DFT results

According to HSE06@PBE, HfSnSi2O8 (space group Pmmm) has a theoretical band-gap energy of 3.89 eV.

At the HSEsol level, ordered Sn₀.₂Si₀.₈C (space group #119) shows a theoretical band-gap energy of 1.91 eV.

At the PBE+SOC level, TiTaGe2Si2 (space group F222) (+1.5% shear strain between [010] and [001]) shows a theoretical band-gap energy of 0.00 eV.

At the PBE0@PBE level, rutile tin dioxide (-3% uniaxial strain along [001]) shows a theoretical band-gap energy of 3.65 eV. In the lab, SnO2 (P42/mnm) shows a band gap of 3.6 eV (n-type).

According to r2SCAN+rVV10, Ba₂SiN₂Cl₂ (space group #12) (on the lattice of Sr2SiN2Cl2) has a theoretical band-gap energy of 3.37 eV.

At the DFT-PBEsol level, a nanosheet of tin monoxide (SnO) shows a theoretical band-gap energy of 2.98 eV.

At the AM05 level, PbSrTi₂O₆ (space group #225) (+2% uniaxial strain along [001], other dimensions held) shows a theoretical band-gap energy of 1.80 eV. Experimentally, Pb0.5Sr0.5TiO3 (alloy) has an optical gap of 3.55 eV (film).

According to DFT-PBE, Ti₂GaSeS₂ (space group #5) (+2.4% uniaxial strain along [010], other dimensions held) has a theoretical band-gap energy of 0.00 eV.

At the DFT-r2SCAN level, manganese titanate (MnTiO₃) (space group #161) shows a theoretical band-gap energy of 1.63 eV.

At the DFT-PBE level, InGaO3 (space group R-3) shows a theoretical band-gap energy of 1.45 eV. Experimentally, InGaO3 (β-Ga2O3 type, C2/m) has a band gap of 3.3 eV (approximate).

According to PBE+D3(BJ), In₄Al₂P₃Sb₃ (space group #8) has a theoretical band-gap energy of 0.18 eV.

At the DFT-HSE06 level, stannite CZTSe shows a theoretical band-gap energy of 0.62 eV. Experiment gives Cu2ZnSnSe4 (kesterite, I-4) a band gap of 1.05 eV (direct, at zone centre, diffuse reflectance and transmission).

At the PBE+D3(BJ) level, MoVS₂Se₂ (space group #156) (+2.4% biaxial strain in the (0001) plane, other dimensions held) shows a theoretical band-gap energy of 0.00 eV.

At the BLYP+D3 level, KGe₃P₃ (space group #26) shows a theoretical band-gap energy of 1.12 eV.

According to DFT-PBE, TiRu2IrO8 (space group P2/m) (-0.8% uniaxial strain along [100]) has a theoretical band-gap energy of 0.00 eV.

According to DFT-HSE06, carbon (C) (space group #227) has a theoretical band-gap energy of 5.28 eV. When C (Fd-3m) is measured, the band gap is 5.47 eV (diamond, undoped).

At the r2SCAN+rVV10 level, WMoS2Te2 (space group P-6m2) (at 6 GPa) (remark: doubtful: the gap is so narrow that the bands may be crossed or inverted) shows a theoretical band-gap energy of 0.07 eV.

According to DFT-HSE06, wurtzite InAs (space group P63mc) has a theoretical band-gap energy of 0.54 eV. In experiments on InAs (wurtzite, P63mc), the band gap is 0.44 eV (nanostructure, 300 K, polarized photocurrent spectroscopy).

At the r2SCAN+rVV10 level, BiSb₇Te₁₂ (space group #160) (remark: doubtful: so small a gap may close between the k-points) shows a theoretical band-gap energy of 0.04 eV.

According to r2SCAN+D3(BJ)-ATM, Ti₆AlSiC₄ (space group #187) (+2% biaxial strain in the (0001) plane) has a theoretical band-gap energy of 0.00 eV.

According to HSE06@PBE, tantalum dioxyfluoride (TaO₂F) (space group #131) (-1.6% biaxial strain in the (100) plane) has a theoretical band-gap energy of 3.98 eV. In the lab, unstrained TaO2F (perovskite-type with empty A site, Pm-3m) shows a band gap of 4.1 eV (powder, diffuse reflectance).

According to DFT-r2SCAN, KBBF (KBe₂BO₃F₂) has a theoretical band-gap energy of 6.98 eV. When it is measured, the optical gap is 8.43 eV (UV absorption edge).

According to rSCAN, rhombohedral perovskite rubidium germanium iodide (+3% biaxial strain in the (10-10) plane, other dimensions held) (remark: doubtful: the k-mesh, or the interpolation on it, may be too coarse) has a theoretical band-gap energy of 1.39 eV.

According to DFT-HSE06, cubic hafnium pyrovanadate (space group #205) (+1.6% biaxial strain in the (111) plane) has a theoretical band-gap energy of 4.00 eV.